Computed values

vacancy-ordered double perovskite Cs<sub>2</sub>MoCl<sub>6</sub> (space group #225)
functional: DFT (PBEsol)
highest spin moment of any atom: 1.589 μB

InS, neutral indium vacancy in a sheet, periodic cell with 36 atoms
functional: DFT (PBEsol)
z<sub>max</sub> − z<sub>min</sub> of the atomic positions: 5.258 Å
avg. 1NN radial relaxation around the defect (+ outward, − inward): -0.775 Å
greatest distance moved by any host atom: 1.349 Å

PtS2 (space group P-3m1), sheet, 2 layers
functional: PBE+D3(BJ)
calculated lowest direct band-gap energy E<sub>dir</sub>: 1.211 eV

Al2TeSe (space group R3m)
functional: PBE+D3(BJ)
calculated band gap: 0.98 eV

PdNiIn<sub>3</sub> (space group #156)
functional: PET-OMat-S (machine-learned potential)
V/N: 19.5 A^3/atom

Mo2ReS5Se (space group Cm)
functional: PBE+D3(BJ)
mean interlayer distance: 6.043 Å

SrCu<sub>2</sub>B<sub>2</sub>O<sub>6</sub> (space group #140)
functional: HSE06 hybrid DFT
remark: not the ground state
highest spin moment of any atom: 0.703 μB

Sb<sub>4</sub>Se<sub>3</sub>Te<sub>3</sub>(010) (space group #12), 8.3-Å-thick slab
functional: HSEsol
calculated lowest direct band-gap energy E<sub>dir</sub>: 1.269 eV

SrCaOsH<sub>6</sub>(110) (space group #216), 10.4-Å-thick slab
functional: PW91
remark: doubtful: it includes the strain energy of another functional's geometry
surface energy γ: 0.73 J m-2

cubic K<sub>2</sub>SiF<sub>6</sub>(110) (space group #225), 11.4-Å-thick slab
functional: r2SCAN+D4
remark: doubtful: it includes the strain energy of another functional's geometry
surface energy γ: 0.28 J m-2

WMoGe<sub>2</sub>Si<sub>2</sub>, (100) film, roughly 8 angstroms thick, using the ordered phase's crystallographic axes, outermost germanium atoms replaced by vanadium
functional: DFT (PBE)
average nearest-neighbor distance ⟨d<sub>NN</sub>⟩: 2.596 Å
z<sub>max</sub> − z<sub>min</sub> of the atomic positions: 6.647 Å
shortest interatomic distance between a substituted site and the remainder of the film: 2.565 Å

orthorhombic GeS (space group #62), sheet, 2L
functional: DFT-LDA
ionization potential (IP): 5.12 eV
experiment: GeS (orthorhombic (GeS-type, Pnma)): ionisation energy 5.7 eV (photoemission)